{"compound": "rock-salt HgTe", "space_group": "Fm-3m, no. 225", "system": "under 2 GPa pressure", "method": "WC", "volume [Å³ per atom]": 26.4, "expt.": "HgTe (F-43m) at ambient pressure: volume = 33.85 Å³/atom (diffraction)"}
{"compound": "In3B2Sb5", "space_group": "I-4m2", "method": "PET-OMat-S (machine-learned potential)", "volume [Å³ per atom]": 28.3}
{"compound": "Hf2PtNiSi2", "space_group": "R3m", "method": "DFT (LDA)", "volume [Å³ per atom]": 16.7}
{"compound": "Ti2NbWC3", "space_group": "Cm", "system": "+1.2% biaxial strain in the (001) plane", "method": "DFT (PBEsol)", "volume [Å³ per atom]": 11.6}